{"formula": "zirconium cobalt boride ZrCo3B", "sg": "Pm-3m", "xc": "PBEsol+SOC", "DOS within ~0.2 eV of EF [states/eV per atom]": 0.248}
{"formula": "Zr-Bi compound Zr3Bi2", "sg": "R-3m", "case": "using the Ti3Bi2 cell parameters", "xc": "LDA", "DOS within ~0.2 eV of EF [states/eV per atom]": 0.492}
{"formula": "Rh-Ni-Ga compound Rh3NiGa2", "sg": "P-3m1", "case": "[0001], [11-20] shear strain component = +0.75%", "xc": "r2SCAN", "DOS within ~0.2 eV of EF [states/eV per atom]": 0.491, "largest on-site spin moment [Bohr magnetons]": 1.043, "strain energy Es [meV per atom]": 0.199, "shear stress component [GPa]": 0.640}
{"formula": "barium nickel arsenide BaNi2As2", "sg": "P-3m1", "xc": "r2SCAN", "DOS within ~0.2 eV of EF [states/eV per atom]": 0.580, "direction-averaged Drude plasma frequency [eV]": 4.435, "ωp (basal plane) [eV]": 4.732, "Drude plasma frequency for light polarized along c [eV]": 3.774, "ρ × λ (directional average) [10⁻¹⁶ Ω m²]": 13.79, "basal-plane ρλ [10⁻¹⁶ Ω m²]": 12.06, "measured": "BaNi2As2 (I4/mmm): plasma energy 4.33 eV (single crystal, in the basal plane, 300 K, reflectance), plasma energy 4.67 eV (single crystal, in the basal plane, 300 K, reflectance), plasma energy 4.33 eV (roughly, in the basal plane, from the sum rule up to 7,500 cm⁻¹, at 300 K, by optical reflectance, on a single crystal)"}
{"formula": "Zr-W-Cr compound Zr4WCr", "sg": "P4/mmm", "case": "using the Ta4WCr cell parameters", "xc": "BLYP", "DOS within ~0.2 eV of EF [states/eV per atom]": 1.304, "DOS spin polarization near EF [%]": -6.68, "largest on-site spin moment [Bohr magnetons]": 0.675}
{"formula": "hafnium zirconium tungsten germanide HfZrW2Ge2", "sg": "I4mm", "xc": "LDA", "DOS within ~0.2 eV of EF [states/eV per atom]": 0.484}
{"formula": "OsOBr2", "sg": "Immm", "case": "on the lattice of OsOCl2", "xc": "vdW-DF3-opt2", "DOS within ~0.2 eV of EF [states/eV per atom]": 0.245, "mean Fermi velocity ⟨vF⟩ [10⁵ m/s]": 7.395}
{"formula": "strontium iridium aluminum silicide Sr2Ir2AlSi", "sg": "P4mm", "case": "ε_biax = -4.5% in the (001) plane, all other strains zero", "xc": "PBEsol", "DOS within ~0.2 eV of EF [states/eV per atom]": 0.602, "strain energy Es [meV per atom]": 65.98, "average in-plane stress (tensile positive) [GPa]": -10.96}
{"formula": "NbIrCo2", "sg": "P4/mmm", "case": "+0.8% biaxial strain in the (110) plane", "xc": "r2SCAN+rVV10", "DOS within ~0.2 eV of EF [states/eV per atom]": 0.667, "mean Fermi velocity ⟨vF⟩ [10⁵ m/s]": 3.484, "strain energy Es [meV per atom]": 2.851, "average in-plane stress (tensile positive) [GPa]": 4.472}
{"formula": "Mo-In compound Mo3In", "sg": "P4/mmm", "case": "using the Ta3In cell parameters", "xc": "r2SCAN+SOC", "DOS within ~0.2 eV of EF [states/eV per atom]": 0.661, "mean Fermi velocity ⟨vF⟩ [10⁵ m/s]": 3.304}
{"formula": "hexagonal MoP", "case": "ε_biax = +2% in the (11-20) plane, all other strains zero", "xc": "HSE06", "DOS within ~0.2 eV of EF [states/eV per atom]": 0.301, "mean Fermi velocity ⟨vF⟩ [10⁵ m/s]": 7.622, "strain energy Es [meV per atom]": 21.67, "average in-plane stress (tensile positive) [GPa]": 11.77}
{"formula": "CoCuIn2", "sg": "Imm2", "xc": "PBEsol", "DOS within ~0.2 eV of EF [states/eV per atom]": 0.572, "mean Fermi velocity ⟨vF⟩ [10⁵ m/s]": 4.400, "DOS spin polarization near EF [%]": 6.88, "modulus of rigidity (Hill average) [GPa]": 41.00, "E_Hill [GPa]": 107.3, "largest on-site spin moment [Bohr magnetons]": 0.229}